How well do first-principles methods describe Ba2Ta6O15(TeO3)2 (C2/m)?

Volume
- calculated, r2SCAN: 14.69 Å³/atom
- measured: 14.48 Å³/atom (diffraction)